Simulation summary

formula	space group	functional	result	experiment
SnSi2S6	C2/c	perturbation theory (r2SCAN)	high-frequency dielectric constant used as input to AMSET 5.5	-
CaPdP2O7	Imma	hybrid DFT (HSE06)	theoretical direct gap Eg^dir 2.39 eV	-
hexagonal RbSc(SeO3)2	No. 186	DFT (r2SCAN)	volume 16.8 Å3/atom	volume = 16.57 Å³/atom (298 K, diffraction)
orthorhombic Cs2AgTaTe4	No. 70	r2SCAN's bands fitted to HSE06's (with spin-orbit coupling)	band-gap energy of the bands employed, from HSE06 with spin-orbit coupling (SOC) 2.08 eV	-